Volume: theory against experiment

C6H6S6 (P21/c): measured: 13.81 Å³/atom (293 K, diffraction); 14.51 Å³/atom (293 K, diffraction) | calculated: PET-OMat-S+D3(BJ) (machine-learned potential) 12.9 Å³/atom; rVV10 13.32 Å³/atom; HSE06+D3 14.03 Å³/atom; r2SCAN+rVV10 13.2 Å³/atom; r2SCAN+D4 13.42 Å³/atom; r2SCAN+D3(BJ) 13.26 Å³/atom
NaH2PO4 (P21/c): measured: 10.51 Å³/atom (diffraction); 10.36 Å³/atom (30 K, diffraction) | calculated: r²SCAN 10.38 Å³/atom
Ba3SrTa2O9 (P63/mmc): measured: 16.34 Å³/atom (diffraction) | calculated: PET-OMAD-S+D3(BJ) (machine-learned potential) 15.97 Å³/atom; r²SCAN 16.61 Å³/atom; MACE-MPA-0 (machine-learned potential) 17.13 Å³/atom; PBEsol 16.4 Å³/atom; HSE06 16.63 Å³/atom
NaEu(C2O4)(SO3)·3H2O (P-1): measured: 10.64 Å³/atom (100 K, diffraction) | calculated: r2SCAN+rVV10 10.54 Å³/atom